DFT-PBE gives Si₄Ge₃C (No. 215) a density of states within about 0.4 eV of the Fermi level of 0.096 states/eV per atom, a shear modulus (Hill average) of 64.79 GPa, a Young's modulus (Hill average) of 157.3 GPa, an energy of mixing from SiGe and SiC in the F-43m structure of 268.6 meV/atom, a Poisson's ratio (Hill average) of 0.214 and a Vickers hardness (empirical estimate) of 9.784 GPa.

DFT-PBEsol gives delta′-LiAl3 (Pm-3m) a computed band gap of 0.00 eV.

DFT (LDA) predicts that Sb_S in Cu₂STe (No. 99) (6.25% Sb-doped) has a density of states within about 0.4 eV of the Fermi level of 0.525 states/eV per atom.

HSE06@PBE predicts that MgCd₂Te₃ (No. 156) has a computed band gap of 1.68 eV.

PBE+D3(BJ) predicts that a 2D form of TiSn₃Se₈ (No. 10) (thickness 1 layer) has a formation energy of -0.40 eV/atom.

r²SCAN+rVV10 gives Fe₃Ni₂ (No. 12) a net magnetic moment of 1.95 μB/atom. When Fe0.6Ni0.4 (alloy, Fm-3m) is measured, the saturation moment per atom is 1.673 μB (5 K, SQUID magnetometry).

DFT-PBEsol gives Bi₂MnAlO₆ (No. 146) (remark: doubtful: the cell and its end members may not have kept one structure) an energy of mixing from BiAlO3 and BiMnO3 in the R3c structure of 46.71 meV/atom.

PBEsol+D3(BJ) predicts that a neutral Mg vacancy in MgO (Fm-3m) (54-atom cell, O-rich) (remark: doubtful: it includes the strain energy of another functional's geometry) has a formation energy of 3.33 eV.

DFT (r2SCAN) gives Oᵢ× in TiZrN₂ (No. 123) (supercell of 32 atoms) a largest shift of a host atom of 0.563 Å.

DFT-PBE predicts that the (0 1 0) face of CdZn₂SSe₂ (No. 8) (6.1 Å thick film) has a surface energy of 0.33 J/m2.

DFT-PBEsol predicts that the (1 1 0) face of gamma-CuI (No. 216) (8.4 Å thick film) has a surface energy of 0.16 J/m2.

DFT-PBEsol gives a (0001) surface slab of Ga₁₃C₂ (≈12 Å thick, Ga → Al substitution at the outermost Ga sites) an ionization energy of 3.55 eV.

SevenNet-0 (machine-learned potential) predicts that Nb_V× in Nb₂V₂CN₃ (No. 44) (32 atoms per supercell, pure elements as reference) has a formation energy of 0.51 eV.

DFT (LDA) gives H₄MnO₂Br₂ (No. 12) (remark: not the ground state; doubtful: it includes the strain energy of another functional's geometry) a formation energy of -1.24 eV/atom.

RPBE gives a (101̄0) surface slab of CdSe (≈15 Å thick, Se → S substitution at the outermost Se sites) an electron affinity of 4.42 eV.

DFT-PBE gives WMoGeSi₃ (No. 38) a lattice constant a of 4.601 Å, a lattice constant b of 4.602 Å and a lattice constant c of 7.967 Å.